Li4NCl (R-3m): calculated and measured properties

Lattice constant a
- calculated, PBEsol: 3.612 Å
- expt.: 3.662 Å (powder)
- expt.: 3.661 Å (powder X-ray diffraction)

Lattice constant c
- calculated, PBEsol: 19.63 Å
- expt.: 19.743 Å (powder X-ray diffraction)
- expt.: 19.772 Å (powder)